Computed values

α-V2O5 (space group Pmmn), -1.5% biaxial strain in the (100) plane
functional: LDA
remark: doubtful: it relaxed to a cell whose proportions differ from the given one's by over 8%
V/N: 11.4 Å³/atom
measured: unstrained V2O5 (Pmmn): volume = 12.91 Å³/atom (diffraction)

AlAu2InS2Se2 (space group P1)
functional: HSE06
calculated Eg^dir: 2.778 eV

AgZn2Zr (space group P4/mmm)
functional: WC
density of electronic states g(E) within roughly 0.2 eV on either side of the Fermi level: 0.732 states/eV per atom

CsH4N2Rb (space group Pm), on the lattice of CsKH4N2
functional: HSE06
calculated Eg^dir: 3.367 eV

Mg2SeTe (space group P4/mmm)
functional: rMS-RPBEl
energy difference ΔE with respect to the P3m1 phase: 82.10 meV per atom

GaO4ScZn (space group R3m), +1.5% biaxial strain in the (0001) plane
functional: SevenNet-0+D3(BJ) (machine-learned potential)
V/N: 11.6 Å³/atom

W2GeSi3 (space group P4/mmm)
functional: r2SCAN
density of electronic states g(E) within roughly 0.4 eV on either side of the Fermi level: 0.132 states/eV per atom

F6K2Pd (space group P-3m1)
functional: r²SCAN+D3(BJ)
remark: without LO-TO splitting
maximum zone-center phonon frequency (no LO-TO splitting): 595 cm-1